With DFT-HSE06, we obtain for the CrIr (1 0 1) surface (P4/mmm) (4.3 Å thick layer) a WF of 5.06 eV. Calculations on Mo2ReS8V (Imm2) with r2SCAN+rVV10 (remark: doubtful: it includes the strain energy of another functional's geometry) yield a ΔHf of -1.03 eV atom⁻¹. With DFT-r2SCAN, we obtain for the F6NiRh (11-20) surface (P312) (9.5 Å thick layer) a WF of 8.30 eV. With r2SCAN+rVV10, we obtain for a freestanding sheet of CrCu2S4 (I-42m) (number of layers: 3) a cleavage energy of 0.38 J m⁻². Calculations on a freestanding sheet of ordered Hf0.75Ti0.25Te2 with DFT-r2SCAN yield a WF of 4.89 eV. Calculations on germanium replacing aluminum (Ge_Al) (site 3 of 4) in ordered Ga0.2Al0.8P0.4As0.6 (Cm) (1 of 12 replaced) with DFT-r2SCAN yield a substitution energy E_sub of 2.28 eV. Calculations on AgPtTi (P2/m) with DFT-PBEsol yield a lattice parameter a of 4.048 Å, a b lattice parameter of 3.922 Å, a cell parameter along the c axis of 6.285 Å, a density ρ of 12.33 g/cm³, an average nearest-neighbour interatomic distance of 2.723 Å and a mean Pt–neighbor distance (12 nearest neighbors) of 2.785 Å. Calculations on rock-salt zirconium mononitride (Fm-3m) with OFR2 yield a ΔHf of -1.99 eV atom⁻¹. When ZrN (Fm-3m) is measured, the formation enthalpy is -372 kJ/mol (298 K). Calculations on a (110) surface slab of Ca3Se4Sn (around 12 Å thick, {100} surface in the parent cubic setting, substitutional Zn on the outermost Ca sites) with HISS yield an electron affinity of 4.97 eV. Calculations on AuPd2Zn (P4/mmm) with DFT-PBEsol yield a mean atomic volume of 14.7 Å³/atom. Calculations on the CsI3Yb (0 0 1) surface (Pnma) (8.3 Å thick layer) with HSE12 (remark: doubtful: it includes the strain energy of another functional's geometry) yield a surface formation energy of 0.15 J m⁻². With HISS, we obtain for AgBr3Mn (C2/m) an electron effective mass of 0.30 m_e. With DFT (LDA), we obtain for the Cu2Sc2Sn (1 1 0) surface (Cmmm) (3.9 Å thick layer) (remark: doubtful) a N(E) within ~0.2 eV of EF of 1.086 states/eV per atom. With DFT-r2SCAN, we obtain for the neutral antimony vacancy (V_Sb) in AsSb2Sn3 (I4/mmm) (30-atom supercell, referenced to the pure elements) a formation enthalpy of 0.86 eV. Calculations on palladium (Cmcm) with PET-MAD-S 1.6 (machine-learned potential) yield a mean atomic volume of 14.9 Å³/atom. Measurements on Pd (Fm-3m) find a volume of 14.71 Å³/atom (diffraction). With DFT-PBEsol, we obtain for tin replacing arsenic (Sn_As) (site 4 of 4) in ordered In0.875Ga0.125As (P2) (1 of 16 replaced) a lattice parameter a of 8.587 Å, a b lattice parameter of 6.059 Å, a cell parameter along the c axis of 9.613 Å, an average distance from the impurity site to the 4 nearest atoms of 2.717 Å and a lattice volume change on a per-atom basis of 1.346 %.